Task: estimate the DD-r²SCANH result for S2 Se4 Sn3 (Cm) (under biaxial strain of +1.5% in the (001) plane, other dimensions fixed).
Answer: calculated Eg (direct) 1.761 eV

Q: What does HSE12 give for Hf1 N2 O1 Ti1 (I4mm) (-0.8% equibiaxial strain in (110))?
A: The calculated Eg (direct) is 2.809 eV.

Task: estimate the HSE06 result for Cd2 O8 Zr3 (C2/m) (-2.4% [001] uniaxial strain, lateral dimensions fixed).
Answer: calculated Eg (direct) 5.129 eV

Q: What does LDA give for Ag1 Cs3 Mo1 O8 W1 (P3m1) (at the lattice parameters of Cs3NaMoWO8)?
A: The calculated Eg (direct) is 3.502 eV.

Q: What does DD-r²SCANH give for Cs2 Si1 Te4 Zn1 (I-42m)?
A: The calculated Eg (direct) is 2.921 eV.

Task: estimate the AM05 result for TiRuTe (F-43m) (on the lattice of ZrRuTe).
Answer: calculated Eg (direct) 0.591 eV

Task: estimate the HSE06 result for ordered ZnS0.8Se0.2 (Cm).
Answer: calculated Eg (direct) 2.951 eV and directionally averaged hole effective mass (harmonic mean) 0.417 m_e

Task: estimate the HSE06+D3 result for Bi2STeCl2 (P3m1) (-1% uniaxial strain along [0001]).
Answer: calculated Eg (direct) 1.716 eV

Q: What does PBEsol+D3 give for ordered Ga0.25Al0.75N (P-43m) (-0.75% equibiaxial strain in (111))?
A: The calculated Eg (direct) is 3.309 eV.
When Ga0.25Al0.75N (alloy, wurtzite, P63mc) is measured, the band gap is 5.25 eV (film, 300 K, deep-UV photoluminescence).

Q: What does WC give for Cs1 Rb1 S1 (F-43m)?
A: The calculated Eg (direct) is 2.677 eV.

Q: What does DD-RSH-CAM give for B3 P2 Sb1 (Imm2)?
A: The calculated Eg (direct) is 1.357 eV.

Q: What does DD-r²SCANH give for ordered PbS0.2Te0.8 (R3m)?
A: The calculated Eg (direct) is 1.758 eV.

Task: estimate the HISS result for C3 Mg2 (Pnnm).
Answer: calculated Eg (direct) 3.876 eV

Q: What does HLE17 give for GaAl4N2P3 (I-4m2) (-1.2% biaxial strain in the (001) plane)?
A: The calculated Eg (direct) is 0.472 eV.

Task: estimate the HSEsol result for Bi1 F5 N2 (Immm) (sheared by +1.2% between the [010] and [100] axes).
Answer: calculated Eg (direct) 4.585 eV

Task: estimate the HSE06 result for Mg3 S1 Se2 (Immm) (+2% equibiaxial strain in (001)).
Answer: calculated Eg (direct) 2.978 eV